DFT results

Q: What does AM05 give for SrSbPO6 (P312)?
A: The mean atomic volume is 12.8 Å³ per atom.

Q: What does DFT (LDA) give for fluorite-type CoSi₂?
A: The mean atomic volume is 12.3 Å³ per atom.
Measurements on it find a volume of 12.87 Å³/atom (diffraction).

Q: What does DFT (LDA) give for tetragonal IrRhTaZn (I4̄m2, tetragonal) (under uniaxial strain of +1.5% in the [001] direction)?
A: The mean atomic volume is 14.3 Å³ per atom.

Task: estimate the LAK result for tetragonal AlCaNiSi₂ (I4̄m2, tetragonal).
Answer: mean atomic volume 16.6 Å³ per atom

Q: What does DFT (PBEsol) give for trigonal ordered Sn₀.₂₅Si₀.₇₅ (P3̄m1, trigonal)?
A: The mean atomic volume is 23.3 Å³ per atom.

Task: estimate the HISS result for rhombohedral Al₅N₂P₃ (R3m, rhombohedral).
Answer: mean atomic volume 15.9 Å³ per atom

Task: estimate the GFN1-xTB (tight binding) result for tetragonal C₃Si₂ (I4̄m2, tetragonal) (P = 10 GPa).
Answer: mean atomic volume 9.6 Å³ per atom

Q: What does hybrid DFT (HSE06) give for trigonal C₃NbTiW (P3m1, trigonal)?
A: The mean atomic volume is 10.4 Å³ per atom.

Q: What does PBEsol+D3(BJ) give for monoclinic K₃La₃S₃SeTe₂ (Cm, monoclinic)?
A: The mean atomic volume is 30.1 Å³ per atom.

Q: What does DFT (PBEsol) give for orthorhombic AlSe₄W (Cmmm, orthorhombic)?
A: The mean atomic volume is 21.8 Å³ per atom.

Task: estimate the vdW-DF-C09 result for SrCaAuAs (F-43m).
Answer: mean atomic volume 24.8 Å³ per atom

Q: What does DFT (PBEsol) give for trigonal Al₃BP₃Sb (P3m1, trigonal) (P = 2 GPa)?
A: The mean atomic volume is 19.4 Å³ per atom.

Q: What does vdW-DF-C09 give for tetragonal CaIr₂NbTi (I4̄m2, tetragonal)?
A: The mean atomic volume is 19.6 Å³ per atom.

Task: estimate the PET-OMAD-S (machine-learned potential) result for rhombohedral RbScSe₂ (R3̄m, rhombohedral).
Answer: mean atomic volume 26.6 Å³ per atom

Task: estimate the MS2 result for cubic BLuRu₃ (Pm3̄m, cubic).
Answer: mean atomic volume 14.1 Å³ per atom

Q: What does SevenNet-0 (machine-learned potential) give for trigonal BaSn₂ (P3̄m1, trigonal)?
A: The mean atomic volume is 36.8 Å³ per atom.
In experiments on it, the volume is 34.65 Å³/atom (293 K, diffraction).

Task: estimate the mBEEF result for tetragonal HfMg₂Pt₃ (P4/mmm, tetragonal).
Answer: mean atomic volume 16.1 Å³ per atom

Task: estimate the DFT (r2SCAN) result for orthorhombic P₂TaV (Imm2, orthorhombic).
Answer: mean atomic volume 14.5 Å³ per atom

Q: What does PET-OMat-S (machine-learned potential) give for trigonal Al₁₀TiW (P312, trigonal)?
A: The mean atomic volume is 15.8 Å³ per atom.

Q: What does DFT (PBEsol) give for orthorhombic AlCuNi (Imma, orthorhombic)?
A: The mean atomic volume is 12.3 Å³ per atom.

Q: What does rVV10 give for trigonal GeS₃SnTe (P3m1, trigonal) (-1.5% isotropic strain within the (0001) plane)?
A: The mean atomic volume is 23.8 Å³ per atom.

Task: estimate the PET-MAD-S 1.6+D3(BJ) (machine-learned potential) result for trigonal Ba₅O₁₅V₄ (P3̄m1, trigonal).
Answer: mean atomic volume 13.0 Å³ per atom

Task: estimate the rigid-ion Morse (force field) result for tetragonal ordered Mg₀.₅Zn₀.₅O (P4̄m2, tetragonal) (P = 10 GPa).
Answer: mean atomic volume 11.2 Å³ per atom

Task: estimate the HSE06+D3(BJ) result for tetragonal Nb₃Te₂ (I4/mmm, tetragonal).
Answer: mean atomic volume 20.4 Å³ per atom

Task: estimate the PET-OMat-S (machine-learned potential) result for orthorhombic AlAsCd₂N₄ (Pmn2₁, orthorhombic).
Answer: mean atomic volume 13.4 Å³ per atom

Q: What does B3LYP give for ZnTlAlSe3Te (P1) (-0.5% biaxial strain in the (001) plane)?
A: The mean atomic volume is 29.6 Å³ per atom.

Task: estimate the HISS result for tetragonal BInTaTi₂ (P4/mmm, tetragonal).
Answer: mean atomic volume 16.0 Å³ per atom

Task: estimate the SOGGA result for Cu2Te2S (C2/m) (-1.5% biaxial strain in the (001) plane).
Answer: mean atomic volume 21.3 Å³ per atom

Task: estimate the DFT (PBEsol) result for orthorhombic LaO₃Y (P = 6 GPa).
Answer: mean atomic volume 14.4 Å³ per atom

Q: What does DFT (PBEsol) give for Sc2NiZn (Fm-3m)?
A: The mean atomic volume is 16.6 Å³ per atom.

Task: estimate the MACE-MPA-0 (machine-learned potential) result for cubic ordered In₀.₂₅Al₀.₇₅Sb (P4̄3m, cubic).
Answer: mean atomic volume 31.3 Å³ per atom

Task: estimate the DFT (r2SCAN) result for tetragonal ordered Mg₀.₅Cd₀.₅Te (I4̄2d, tetragonal).
Answer: mean atomic volume 34.5 Å³ per atom